{"formula": "ordered In0.5GaAl0.5O3", "sg": "R3, #146", "case": "-1.5% [1-100] uniaxial strain", "xc": "DFT (LDA)", "lattice constant c [Å]": 13.56, "density [g/cm³]": 6.370, "mean distance to the nearest neighbour [Å]": 1.914, "shortest distance from Ga to its first shell of neighbours [Å]": 1.898, "longest distance from Ga to its first shell of neighbours [Å]": 2.112}
{"formula": "arsenic trisulfide (As2S3)", "case": "freestanding sheet, at the lattice parameters of As2Se3", "xc": "HSE06@PBE", "electron affinity [eV]": 4.67}
{"formula": "AuGaO2", "sg": "P3m1, #156", "case": "at the lattice parameters of AuAlO2", "xc": "PBE+D3(BJ)", "remark": "doubtful", "density of states within about 0.2 eV of the Fermi level [states/eV per atom]": 0.260}
{"formula": "ordered Zr0.5Ti0.5TaSi2", "sg": "Pmmm, #47", "case": "pressurized to 6 GPa", "xc": "DFT-PBE", "volume [Å³ per atom]": 15.5}
{"formula": "Cd3S2Se", "sg": "P-3m1, #164", "xc": "RPBE", "calculated band gap [eV]": 0.00}
{"formula": "wurtzite InP", "sg": "P63mc", "xc": "DFT-PBEsol", "lowest optical phonon at the zone centre (negative if imaginary) [cm⁻¹]": 50.35}
{"formula": "lonsdaleite (carbon)", "sg": "P6_3/mmc, #194", "experiment": "C (diamond, Fd-3m): electron mass 0.386 m_e (single crystal, conductivity, time-resolved cyclotron resonance)", "xc": "PBEsol+D3", "mean electron mass [electron masses]": 0.37}
{"formula": "ordered Mg0.25Zn0.75O", "sg": "P3m1, #156", "case": "under biaxial strain of +2% in the (0001) plane, other dimensions fixed", "xc": "DFT-PBEsol", "mean electron mass [electron masses]": 0.18}
{"formula": "KLiTa2O6", "sg": "Pmm2", "xc": "r²SCAN+rVV10", "remark": "doubtful: it includes the strain energy of another functional's geometry", "energy of formation [eV per atom]": -2.96}
{"formula": "ordered In0.5Al0.5N", "sg": "P3m1, #156", "case": "at the lattice parameters of ScAlN2", "xc": "MACE-MPA-0 (machine-learned potential)", "shear modulus (Hill average) [GPa]": 53.73, "Young's modulus (Hill average) [GPa]": 146.9, "elastic constant C11 [GPa]": 262.7, "elastic constant C12 [GPa]": 139.1, "elastic constant C13 [GPa]": 137.2, "elastic constant C33 [GPa]": 316.8}
{"formula": "ordered Ba0.5Ca0.5NbO3", "sg": "P4/mmm, #123", "xc": "DFT-PBE", "volume [Å³ per atom]": 13.5}
{"formula": "tetragonal lead titanate", "case": "-2.25% [001] uniaxial strain", "experiment": "unstrained PbTiO3 (perovskite, P4mm): density 8.014 g/cm³ (from unit-cell volume); unstrained PbTiO3 (tetragonal perovskite, P4mm): a = 3.903, c = 4.152 Å", "xc": "DFT-PBE", "lattice constant a [Å]": 3.858, "lattice constant c [Å]": 4.653, "density [g/cm³]": 7.265, "mean distance to the nearest neighbour [Å]": 1.995, "shortest distance from Ti to its first shell of neighbours [Å]": 1.749, "longest distance from Ti to its first shell of neighbours [Å]": 1.749}
{"formula": "ordered Ga0.4Al0.6N", "sg": "R3m, #160", "case": "+3% [11-20]/[1-100] shear strain", "experiment": "Ga0.4Al0.6N (alloy, P63mc): band gap 5.0 eV (film, 10 K, band-edge photoluminescence peak)", "xc": "DFT (LDA)", "calculated band gap [eV]": 2.93}
{"formula": "cadmium tetraphosphide (CdP4)", "sg": "P2_1/c, #14", "experiment": "band gap 1.15 eV (monoclinic, polycrystal, thermal gap from electrical measurements, resistivity and Hall constant)", "xc": "DFT-r2SCAN", "calculated smallest direct gap [eV]": 0.584}
{"formula": "Al6Se5S", "case": "freestanding sheet", "xc": "DFT-PBE", "calculated band gap [eV]": 2.01}
{"formula": "CuPt-ordered InGaSb2", "sg": "R3m", "xc": "DFT-PBE", "volume [Å³ per atom]": 33.3}